DFT results

At the PBE level, InAlO3 (Cm) (remark: doubtful) shows a unit-cell edge length a of 12.41 angstrom, an angle β between the conventional lattice vectors a and c of 97.87 deg and a mean nearest-neighbour (NN) distance of indium for a coordination number of 4 of 2.109 angstrom.

According to PBE, Fe2Co3Al (P4/mmm) has a unit-cell edge length a of 2.853 angstrom, a lattice constant c of 8.528 angstrom, a theoretical density of 7.546 g/cm³, a ⟨dNN⟩ of 2.453 angstrom and a shortest interatomic distance of 2.437 angstrom.

At the PBE level, AlVC2 (P3m1) shows a unit-cell edge length a of 3.379 angstrom and a lattice constant c of 9.224 angstrom.

At the r2SCAN level, Zn substituting for Al in GaAlPAs (Pmm2) (1 in 8) shows a unit-cell edge length a of 3.928 angstrom, a unit cell dimension b of 3.933 angstrom, a lattice constant c of 5.566 angstrom, a mean dopant-site bond length (CN = 4) of 2.398 angstrom and an atomic volume change ΔΩ/Ω0 of -0.239 %.

At the PBEsol level, WMoSi4 (I41/amd) shows a unit-cell edge length a of 4.528 angstrom, a lattice constant c of 15.65 angstrom, a theoretical density of 8.118 g/cm³, a ⟨dNN⟩ of 2.590 angstrom and a shortest interatomic distance of 2.583 angstrom.

At the PBEsol level, the Hf(Zr) defect in ZrNb2 (Fd-3m) (25% Hf) shows a unit-cell edge length a of 7.749 angstrom, a mean dopant-site bond length (CN = 16) of 3.242 angstrom and an atomic volume change ΔΩ/Ω0 of -0.299 %.

At the PBE level, In2Ga4AlSb7 (R3m) shows a unit-cell edge length a of 4.483 angstrom and a lattice constant c of 76.93 angstrom.

At the r2SCAN level, the In(Ir) defect in pyrite IrO2 (1 in 8) shows a unit-cell edge length a of 4.922 angstrom, a mean dopant-site bond length (CN = 6) of 2.134 angstrom and an atomic volume change ΔΩ/Ω0 of 2.547 %.

According to PBEsol, SrAu5 (P6/mmm) has a unit-cell edge length a of 5.597 angstrom and a lattice constant c of 4.574 angstrom. Experimentally, SrAu5 (P6/mmm) has a = 5.627, c = 4.616 Å (diffraction).

At the r2SCAN level, Mg3Cd3SeTe5 (P3m1) shows a unit-cell edge length a of 4.556 angstrom and a lattice constant c of 22.26 angstrom.

At the PBEsol level, MgCu2GeTe4 (I-4) shows a unit-cell edge length a of 6.054 angstrom and a lattice constant c of 12.15 angstrom.

At the PBEsol level, TiNiGe (Pnma) shows a unit-cell edge length a of 6.176 angstrom, a unit cell dimension b of 3.710 angstrom, a lattice constant c of 7.074 angstrom, a theoretical density of 7.343 g/cm³, a ⟨dNN⟩ of 2.425 angstrom and a shortest interatomic distance of 2.342 angstrom. Experimentally, TiNiGe (Pnma) has a = 6.244, b = 3.747, c = 7.147 Å (powder, experimental cell quoted from ICSD 53862, on the paper's own axes) and a density of 7.11 g/cm³ (NiTiSi type, 293 K, X-ray density, X-ray diffraction).

At the PBE level, In2Ga3AlN6 (P3m1) shows a unit-cell edge length a of 3.319 angstrom and a lattice constant c of 16.31 angstrom.

According to PBE, the Bi(Sn) defect in Si4Ge3Sn (R3m) (1 in 4) has a unit-cell edge length a of 4.067 angstrom, a lattice constant c of 39.87 angstrom, a mean dopant-site bond length (CN = 4) of 2.700 angstrom and an atomic volume change ΔΩ/Ω0 of 1.367 %.

At the PBE level, YAuGe (P63mc) shows a unit-cell edge length a of 4.472 angstrom, a lattice constant c of 7.357 angstrom, a theoretical density of 9.346 g/cm³, a ⟨dNN⟩ of 2.764 angstrom and a shortest interatomic distance of 2.648 angstrom. Experiment gives it a = 4.406, c = 7.301 Å (single crystal, 295 K, single-crystal X-ray diffraction).

At the PBE level, CrB-type YSi (Cmcm) shows a unit-cell edge length a of 4.280 angstrom, a unit cell dimension b of 10.56 angstrom, a lattice constant c of 3.837 angstrom, a theoretical density of 4.481 g/cm³, a ⟨dNN⟩ of 2.728 angstrom and a shortest interatomic distance of 2.503 angstrom. Experiment gives it a = 4.25 Å (on the paper's own axes) and a density of 4.515 g/cm³ (X-ray).